We ran PBE0 on CuPt-ordered In0.5Ga0.5As (space group R3m, #160) (+1.5% uniaxial strain along [0001]) and found that its calculated smallest valence-to-conduction band gap at the same k-point is 1.009 eV. In experiments on unstrained In0.5Ga0.5As (alloy, F-43m), the band gap is 0.81 eV.
We ran GGA-PBE on monoclinic strontium zinc tungstate (-0.75% biaxial strain in the (001) plane) and found that its calculated smallest valence-to-conduction band gap at the same k-point is 3.193 eV.
We ran rSCAN on MgCd2Zn3O6 (space group C222, #21) (+1% biaxial strain in the (010) plane) and found that its calculated smallest valence-to-conduction band gap at the same k-point is 0.952 eV.
We ran HSE on GeSi5 (space group P3m1, #156) and found that its calculated smallest valence-to-conduction band gap at the same k-point is 2.057 eV.
When LiRhO2 (space group Fd-3m, #227) is calculated with r²SCAN, the calculated smallest valence-to-conduction band gap at the same k-point is 1.794 eV.
We ran GGA-PBE on Hg2CdTe3 (space group C2, #5) and found that its calculated smallest valence-to-conduction band gap at the same k-point is 0.785 eV.
We ran revPBE on Ca2ZrTiO6 (space group I4/m, #87) (on the lattice of Sr2ZrTiO6) and found that its calculated smallest valence-to-conduction band gap at the same k-point is 2.896 eV.
When MgZn2S2Se (space group P3m1, #156) (+1.5% biaxial strain in the (0001) plane) is calculated with revPBE, the calculated smallest valence-to-conduction band gap at the same k-point is 1.605 eV.
We ran DFT-LDA on Ca2SbPO6 (space group Fm-3m) (at 12 GPa) and found that its calculated smallest valence-to-conduction band gap at the same k-point is 3.206 eV.
We ran HSE06@PBE on SnSiO4 (space group C2) (+3% uniaxial strain along [001], other dimensions held) and found that its calculated smallest valence-to-conduction band gap at the same k-point is 4.794 eV.
We ran r²SCAN0 on Ba2ZrTiO6 (space group Fm-3m, #225) and found that its calculated smallest valence-to-conduction band gap at the same k-point is 4.898 eV.
We ran DFT-LDA on MgCr2O4 (magnesium chromite) (space group I41/amd, #141) (+3% biaxial strain in the (001) plane) and found that its calculated smallest valence-to-conduction band gap at the same k-point is 1.190 eV. Experimentally, MgCr2O4 (Fd-3m) has an optical gap of 1.95 eV (nanostructure, diffuse reflectance).
When SnGeO4 (space group Cmmm) is calculated with GW (G0W0 from PBE), the calculated smallest valence-to-conduction band gap at the same k-point is 2.641 eV.
We ran GGA-PBE on 6H-SiC (space group P63mc) (+1.6% biaxial strain in the (0001) plane, other dimensions held) and found that its calculated smallest valence-to-conduction band gap at the same k-point is 3.121 eV. In the lab, unstrained SiC (cubic, F-43m) shows a smallest direct gap of 6.0 eV (300 K).
We ran WC on geikielite (magnesium titanate) (space group R-3, #148) and found that its calculated smallest valence-to-conduction band gap at the same k-point is 3.566 eV. In experiments on it, the band gap is 3.7 eV (geikielite).
We ran GFN1-xTB (tight binding) on a 2D slab of CuBr (copper(I) bromide) and found that its calculated smallest valence-to-conduction band gap at the same k-point is 3.130 eV.
When wurtzite gallium phosphide (space group P63mc, #186) (+2% biaxial strain in the (10-10) plane) is calculated with GW (G0W0 from PBEsol), the calculated smallest valence-to-conduction band gap at the same k-point is 2.054 eV. As measured, GaP (P63mc) has a band gap of 2.19 eV (nanostructure, film, 10 K, photoluminescence excitation).
When ordered ZnS0.75Se0.25 (space group Pm, #6) is calculated with r²SCAN, the calculated smallest valence-to-conduction band gap at the same k-point is 2.337 eV.
We ran GGA-PBEsol on a 2D slab of WMo2S4TeSe (+3% biaxial strain in its plane) and found that its calculated smallest valence-to-conduction band gap at the same k-point is 1.370 eV.
When ZnS (zinc sulfide) (space group P63/mmc, #194) is calculated with GGA-PBEsol, the calculated smallest valence-to-conduction band gap at the same k-point is 1.766 eV. In experiments on ZnS (cubic, F-43m), the band gap is 3.68 eV (298 K).
We ran WC on NaMgAs (space group P4/nmm) (+0.75% uniaxial strain along [001]) and found that its calculated smallest valence-to-conduction band gap at the same k-point is 0.878 eV.
When Pb2SiSe4 (space group P21/c, #14) is calculated with HSE06@PBE, the calculated smallest valence-to-conduction band gap at the same k-point is 2.365 eV.
When PbSnO3 (lead metastannate) (space group Pm-3m, #221) (on the lattice of PbTiO3) is calculated with WC, the calculated smallest valence-to-conduction band gap at the same k-point is 2.938 eV. Experiment gives unstrained PbSnO3 (Fd-3m) a band gap of 2.8 eV (powder, UV-vis diffuse reflectance).
We ran HSE06@PBE on cubic perovskite silver niobate and found that its calculated smallest valence-to-conduction band gap at the same k-point is 3.663 eV. Measurements on AgNbO3 (Pbcm) find a band gap of 2.8 eV (polycrystal, UV-vis absorption).